Within DFT-PBEsol, ZrV2Ge2 (P4/mbm) is found to have an average volume per atom of 15 Å^3/atom.
Within DFT (LDA), chalcopyrite AlCuTe2 is found to have an average volume per atom of 26 Å^3/atom.
Within MACE-MPA-0 (machine-learned potential), LiNaSSe3V2 (C2/m, monoclinic) is found to have an average volume per atom of 19 Å^3/atom.
B3Co6GeHf3Si2 (Fmm2, orthorhombic) was studied in hybrid DFT (HSE06), where its average volume per atom equals 12 Å^3/atom.
Within PET-OMAD-S (machine-learned potential), Ge2W (I4/mmm, tetragonal) is found to have an average volume per atom of 15 Å^3/atom.
CdO3Sn (R3c, rhombohedral) was studied in DFT-PBEsol, where its average volume per atom equals 12 Å^3/atom.
Within OFR2, SeSi2TeZr2 (P4mm, tetragonal) is found to have an average volume per atom of 20 Å^3/atom.
Tl3AgAl2F10 (Pmm2) was studied in vdW-DF3-opt1, where its average volume per atom equals 18 Å^3/atom.
Within DFT (LDA), tetragonal KN3 (I4/mcm, tetragonal) is found to have an average volume per atom of 15 Å^3/atom. Experimentally, it has a volume of 16.62 Å³/atom (diffraction).
Within BEEF-vdW, MgLaAg (P-62m) is found to have an average volume per atom of 27 Å^3/atom.
Rb4SSe4Te (Cm, monoclinic) was studied in DFT (r2SCAN), where its average volume per atom equals 35 Å^3/atom.
AlFe4Ga3Ir4Mn4 (P-43m, cubic) was studied in DFT (LDA) (remark: doubtful), where its average volume per atom equals 12 Å^3/atom.
Within PET-OMat-S (machine-learned potential), As4Ca2In2Sr (C2/m, monoclinic) is found to have an average volume per atom of 30 Å^3/atom.
Cu2F6La (C2/m, monoclinic) was studied in r2SCAN+D4, where its average volume per atom equals 15 Å^3/atom.
Within PET-OMat-S (machine-learned potential), Co4GeNi2Ru2Si3 (Pm, monoclinic) is found to have an average volume per atom of 12 Å^3/atom.
BiIrP (P2_1/c, monoclinic) was studied in PET-OMat-S (machine-learned potential), where its average volume per atom equals 20 Å^3/atom.
NbNi2Cu (Pmmn) was studied in DFT-PBEsol, where its average volume per atom equals 12 Å^3/atom.
CaPZn (C2/m, monoclinic) was studied in PET-MAD-S 1.6 (machine-learned potential), where its average volume per atom equals 21 Å^3/atom.
Within DFT (r2SCAN), InNi2Sn2 (Pmmn, orthorhombic) is found to have an average volume per atom of 18 Å^3/atom.
Cu2Ni3Pd2 (Cm, monoclinic) was studied in DFT (r2SCAN), where its average volume per atom equals 12 Å^3/atom.
AuCrPd3 (C2/c, monoclinic) was studied in DFT-PBEsol (remark: not the ground state), where its average volume per atom equals 15 Å^3/atom.
Within EAM (force field), Ag2Al (P4/nmm, tetragonal) is found to have an average volume per atom of 17 Å^3/atom.
Rh2Si (Pnma, orthorhombic) was studied in r2SCAN+rVV10, where its average volume per atom equals 13 Å^3/atom.
Within DFT (r2SCAN), CoMg2Sc2 (I4/mmm, tetragonal) (remark: doubtful) is found to have an average volume per atom of 20 Å^3/atom.